| crystal | symmetry | system | method | result | observed |
|---|---|---|---|---|---|
| Sr2Y2O5 | C2/m | - | r²SCAN | density 4.75 g/cm3; formation energy ΔEcp relative to the most competing phases 60 meV/atom; E_coh per atom 6.31 eV atom⁻¹ | - |
| FeNbO2F4 | No. 4 | - | r2SCAN+U+rVV10 | E_f -2.86 eV atom⁻¹ | - |
| Zr4Sb2O11 | No. 15 | - | HSE | calculated electronic band gap 2.88 eV | - |
| lithium manganese oxide Li5Mn7O16 | No. 146 | - | r2SCAN+U | largest atomic magnetic moment 3.94 Bohr magnetons; saturation magnetization 0.73 T; energy of the lowest non-ferromagnetic order relative to the ferromagnetic state -2 meV per magnetic atom | - |
| TiMoPt2 | P21/m | - | r²SCAN | E_f -0.69 eV atom⁻¹ | - |
| titanium cobalt zinc carbide Ti7Co3Zn2C7 | No. 123 | - | GGA-PBEsol | E_f -0.64 eV atom⁻¹ | - |
| Mn5TeCl9 | No. 14 | - | r2SCAN+rVV10 | average volume per atom 22.4 Å^3/atom | - |
| lead manganese zirconium oxide PbMnZrO5 | No. 148 | - | r2SCAN+U+rVV10 | density 7.36 g/cm3; formation energy ΔEcp relative to the most competing phases 54 meV/atom | - |
| Ag3PtSbTe4 | No. 61 | - | r2SCAN+rVV10 | density 8.47 g/cm3; formation energy ΔEcp relative to the most competing phases 74 meV/atom; E_coh per atom 3.30 eV atom⁻¹; Fermi-level density of states 0.37 per eV per atom | - |
| Sr2BeSi2O7 | P-421m | - | r²SCAN | G-modulus 63 GPa; elastic modulus (E) 160 GPa | - |
| erbium ruthenium oxide ErRuO4 | No. 2 | - | r²SCAN | density 7.85 g/cm3; formation energy ΔEcp relative to the most competing phases -35 meV/atom | - |
| rubidium sodium manganese hydride Rb2NaMnH6 | No. 225 | - | r²SCAN | E_f -0.21 eV atom⁻¹ | - |
| ZnSiN2 | No. 166 | - | HSE | calculated electronic band gap 3.75 eV | - |
| K2Zn3Po4 | No. 115 | spin polarisation off | r²SCAN | average volume per atom 33.8 Å^3/atom | - |
| vanadium zinc carbide V3Zn3C | No. 227 | - | GGA-PBEsol | E_f -0.28 eV atom⁻¹ | - |
| iron molybdenum oxide Fe3MoO6 | No. 2 | - | r2SCAN+U | energy gain ΔE of the lowest spin order identified, collinear or noncollinear, vs. the candidate's own order 0.0 meV per magnetic atom; energy gain of noncollinear order at fixed geometry 0.0 meV per magnetic atom; energy lowering from the most stable collinear to a non-collinear spin structure 0.0 meV per magnetic atom; noncoplanar energy gain ΔE vs. the lowest collinear or coplanar spin arrangement 0.0 meV per magnetic atom; ΔE = E(FM) − E(lowest order, noncollinear included) 254 meV per magnetic atom; magnetisation μ₀M with spins free to rotate 0.00 T | - |
| CaCl2F12 | No. 147 | - | r²SCAN | density 2.52 g/cm3; formation energy ΔEcp relative to the most competing phases 81 meV/atom; E_coh per atom 2.31 eV atom⁻¹ | - |
| BaFe2O3(OH)2·9H2O | No. 2 | - | r2SCAN+U+rVV10 | E_f -1.27 eV atom⁻¹ | - |
| GaHfSbO6 | No. 14 | - | r2SCAN+rVV10 | density 7.82 g/cm3; formation energy ΔEcp relative to the most competing phases 25 meV/atom; E_coh per atom 5.80 eV atom⁻¹ | - |
| magnesium mercury telluride MgHg7Te8 | No. 216 | - | r2SCAN+rVV10 | average volume per atom 34.6 Å^3/atom | - |
| bismuth oxide Bi3O4 | No. 2 | - | r2SCAN+rVV10 | E_f -1.19 eV atom⁻¹ | - |
| Ti3V2Fe10Sn2Ge2Sb | No. 139 | double counting: fixed, bands: pbesol, kelvin: 600 | PBEsol+DMFT at 600 K with a fixed double counting, paramagnetic | calculated paramagnetic-phase band gap from dynamical mean-field theory 0.0 eV; m*/m_DFT from DMFT 2.07; DMFT-calculated electronic heat capacity coefficient per f.u. 157.5 mJ/(mol K²); largest dynamically screened local magnetic moment along a single axis in the paramagnetic phase (DMFT) 0.69 Bohr magnetons; maximum instantaneous local moment along a single axis (DMFT) 1.80 Bohr magnetons | - |
| In2GaVO6 | P-6m2 | - | HSE | calculated electronic band gap 0.85 eV | - |
| CaCO3·5H2O | No. 9 | - | HSE | calculated electronic band gap 6.66 eV | - |
| MnCoGa intermetallic | No. 119 | - | r²SCAN | largest atomic magnetic moment 3.47 Bohr magnetons; saturation magnetization 0.00 T; magnitude of the spin polarisation of the Fermi-level density of states 0.00 %; energy of the lowest non-ferromagnetic order relative to the ferromagnetic state -185.1 meV per magnetic atom | - |
| NbFe2Rh3 intermetallic | No. 123 | - | r²SCAN | largest atomic magnetic moment 3.44 Bohr magnetons; saturation magnetization 1.00 T; magnitude of the spin polarisation of the Fermi-level density of states 60 %; energy of the lowest non-ferromagnetic order relative to the ferromagnetic state 5 meV per magnetic atom | - |
| BaSiBi | No. 1 | - | r²SCAN | E_f -0.55 eV atom⁻¹ | - |
| tin silicide Sn2Si | No. 11 | - | r²SCAN | magnetization M 0.00 μB per atom | - |
| Zn2W3O8 | R3m | - | r2SCANh | calculated smallest valence-to-conduction band separation at the same k-point 2.22 eV; density 9.08 g/cm3; formation energy ΔEcp relative to the most competing phases 115 meV/atom | - |
| NiBBi | No. 15 | - | r2SCAN+rVV10 | average volume per atom 16.0 Å^3/atom | - |
| Y2MgPdO5 | Pc | - | r²SCAN | magnetization M 0.00 μB per atom | - |
| clinopyroxene CaMnSi2O6 | - | - | r2SCAN+U | bulk modulus B0 106 GPa | bulk modulus = 97.3 GPa (single crystal, high-pressure single-crystal X-ray diffraction) |